{"formula": "Pb₂SSe", "sg": "R3̄m", "xc": "DFT (PBE)", "mean atomic volume [A^3/atom]": 28}
{"formula": "Au₂Pb", "sg": "Fd3̄m", "case": "(001) plane strained biaxially by +1.6%", "xc": "DFT (PBEsol)", "remark": "doubtful: the k-mesh, or the interpolation on it, may be too coarse", "mean atomic volume [A^3/atom]": 21, "experiment": "unstrained Au2Pb (Fd-3m): volume 20.75 Å³/atom (diffraction)"}
{"formula": "Ba₃Sn₂", "sg": "P4₃2₁2", "case": "-1% [001] uniaxial strain", "xc": "DFT (r2SCAN)", "mean atomic volume [A^3/atom]": 40}
{"formula": "Sr2HfZrO6", "sg": "Amm2", "xc": "SevenNet-l3i5 (machine-learned potential)", "mean atomic volume [A^3/atom]": 15}
{"formula": "Ba2CuWO6", "sg": "Fm-3m", "xc": "DFT (PBEsol)", "mean atomic volume [A^3/atom]": 13, "experiment": "Ba2CuWO6 (I4/m): volume 13.37 Å³/atom (diffraction)"}
{"formula": "RbC8", "sg": "Fddd", "case": "-2.25% uniaxial strain along [010]", "xc": "DFT (PBE)", "mean atomic volume [A^3/atom]": 14}
{"formula": "NbW2MoSe8", "sg": "Pmm2", "case": "+1% uniaxial strain along [001]", "xc": "GFN1-xTB (tight binding)", "mean atomic volume [A^3/atom]": 19}
{"formula": "rutile-type CaBr₂", "case": "-2% [110] uniaxial strain", "xc": "DFT (PBEsol)", "mean atomic volume [A^3/atom]": 32, "experiment": "unstrained CaBr2 (Pnnm): volume 32.74 Å³/atom (diffraction)"}
{"formula": "Hg2STe", "sg": "P4/mmm", "xc": "DFT (PBE)", "mean atomic volume [A^3/atom]": 26}
{"formula": "InGaAsSb", "sg": "Pmm2", "case": "(001) plane strained biaxially by +0.75%", "xc": "DFT (PBEsol)", "mean atomic volume [A^3/atom]": 29}
{"formula": "AgIn₃", "sg": "I4/mmm", "case": "(001) plane strained biaxially by -2%", "xc": "DFT-LDA", "mean atomic volume [A^3/atom]": 22}
{"formula": "Ru₂GeSi", "sg": "P2₁", "xc": "DFT (r2SCAN)", "mean atomic volume [A^3/atom]": 14}
{"formula": "ScIn₂GaN₄", "sg": "Cmmm", "case": "+1.5% [001] uniaxial strain", "xc": "DFT (PBE)", "mean atomic volume [A^3/atom]": 12}
{"formula": "In3GaP4", "sg": "Cm", "case": "+1% biaxial strain in the (100) plane", "xc": "PET-MAD-S 1.6 (machine-learned potential)", "mean atomic volume [A^3/atom]": 25}
{"formula": "NaTiSSe", "sg": "Pmm2", "xc": "SevenNet-0 (machine-learned potential)", "mean atomic volume [A^3/atom]": 27}
{"formula": "delta3-MoN", "xc": "PET-MAD-S 1.6 (machine-learned potential)", "mean atomic volume [A^3/atom]": 10, "experiment": "volume 10.01 Å³/atom (diffraction)"}